Computed values

| Formula | Space group | Case | Functional | Remark | Result | experimental value |
|---|---|---|---|---|---|---|
| ScNiZn | #63 | (021) facet, no spin | DFT-r2SCAN | - | work function φ 3.25 eV | - |
| K2LiTaSe2S2 | #42 | - | r2SCAN+rVV10 | - | shear elastic modulus 14 GPa; Young's modulus of elasticity 34 GPa | - |
| HgGeF6 | #148 | - | DFT-HSE06 | or more | minimum same-k energy spacing from the lowest conduction band to the next near the conduction band minimum in HSE06 3 eV; minimum vertical separation between the two lowest conduction bands near the CBM (HSE06, up to 5 eV) 5.00 eV | - |
| AlAsO4 | #109 | temperature: 300, grain: 20, mass of: Al, mass: 74.9 | Boltzmann equation in r2SCAN, with Al's mass set to 74.9 | - | average lattice thermal conductivity at 300 K for a grain size of 20 nm (BTE, r2SCAN, atomic mass of one element modified) 8.90 W/(m K) | - |
| Th4C3 | #221 | - | DFT-PBEsol | - | E_form -0.21 eV/atom | ThC0.75 (alloy, Fm-3m): formation enthalpy -16.6 kcal/mol (298 K, oxygen bomb calorimetry) |
| Mg2AuGa8 | #123 | (101) facet | DFT-r2SCAN | - | work function φ 4.04 eV | - |
| CClF3 | R3m | (11-20) surface | r2SCAN+rVV10 | - | surface energy 0.08 J m-2 | - |
| CrB2 | #194 | (10-13) facet | DFT-r2SCAN | - | surface energy 2.57 J m-2 | - |
| Sr2ThSi2O8 | #166 | - | r2SCAN+rVV10 | - | density 6.02 g/cm^3; decomposition energy ΔE_d (compound minus competing phases) 32 meV/atom; cohesion energy 6.75 eV/atom | - |
| (NO)(B2F7) | #1 | (001) facet | r2SCAN+rVV10 | - | surface energy 0.22 J m-2 | - |
| SnSe2 | #227 | - | DFT-r2SCAN | - | magnetic moment per atom 0.00 μB per atom | - |
| Sm4Cu3MoO12 | #11 | - | r2SCAN+U | - | E_form -2.59 eV/atom | - |
| tetragonal LaVO4 | #141 | - | DFT-HSE06 | - | theoretical band-gap energy 4.58 eV | LaVO4 (monoclinic monazite, P21/c): band gap 3.4 eV (powder, 300 K, diffuse reflectance) |
| LiBr | P63/mmc | (11-24) surface | DFT-r2SCAN | - | surface energy 0.23 J m-2 | - |
| Li2MgCdP2 | #115 | - | DFT-r2SCAN | - | bulk modulus B 58 GPa | - |
| ScAl7N8 | #8 | - | HSE06, of the electrons alone, at long wavelengths | - | refractive index anisotropy (Δn) 0.038; optical refractive index 2.094 | - |
| Na2Cd3SnO6 | #70 | (103) facet | DFT-r2SCAN | - | surface energy 0.70 J m-2 | - |
| BaInTiNbO6 | R3m | - | r2SCAN+rVV10 | - | density 6.16 g/cm^3; decomposition energy ΔE_d (compound minus competing phases) 123 meV/atom; cohesion energy 6.21 eV/atom | - |
| BaPtSe3 | P63/mmc | - | r2SCAN with spin-orbit coupling | - | r2SCAN+SOC band gap 0.31 eV | - |
| LiIn4Se5 | #87 | - | r2SCAN with the coupling to phonons | - | electronic specific heat coefficient γ calculated with r2SCAN 12.57 mJ/(mol K²) | - |
| CaAl9Bi2Sb7Te | R3m | - | DFT-r2SCAN | - | density 4.59 g/cm^3 | - |
| Sc2InS4 | #12 | - | DFT-r2SCAN | - | E_form -1.72 eV/atom | - |
| AlVO4 | #109 | - | DFT-r2SCAN | - | E_form -2.78 eV/atom | - |
| SbPo2Te2 | #166 | - | rev-vdW-DF2 | - | decomposition energy ΔE_d (compound minus competing phases) 40 meV/atom | - |
| Mg3MnO4 | #166 | temperature: 300 | r2SCAN+U | - | Γ_4ph/Γ_total of heat-carrying phonons at 300 K (r2SCAN+U, BTE) 7.8 %; r2SCAN+U BTE phonon MFP at 50% thermal conductivity accumulation at 300 K 19.8 nm | - |
| Bi2OF3 | #224 | - | r2SCAN+rVV10 | - | E_form -1.79 eV/atom | - |
| Re3CoOs | #11 | - | r2SCANh | - | density 19.58 g/cm^3; decomposition energy ΔE_d (compound minus competing phases) 84 meV/atom | - |
| ZnInON | P3m1 | - | DFT-HSE06 | - | volume per atom 13.9 Å3/atom | - |
| Ni7Be | Fm-3m | - | DFT-PBEsol | - | mean spin polarization of the phonon-limited electrical conductivity 61 %; max. current spin polarization P_max over all directions (e–ph scattering only) 61 %; magnitude of the mean phonon-limited current spin polarization 61 %; electron-phonon resistivity at 300 K along the direction of highest conductivity 3.33 μΩ-cm | - |
| IrBO3 | #167 | - | DD-RSH-CAM with spin-orbit coupling | - | theoretical band-gap energy 4.14 eV | - |
| Hf4TaNbAl2 | #38 | - | DFT-r2SCAN | - | magnetic moment per atom 0.00 μB per atom | - |
| O'3-NaNiO2 | - | - | r2SCAN+U | - | density 4.80 g/cm^3; decomposition energy ΔE_d (compound minus competing phases) -28 meV/atom | density 4.72 g/cm³ (monoclinic low-temperature form) |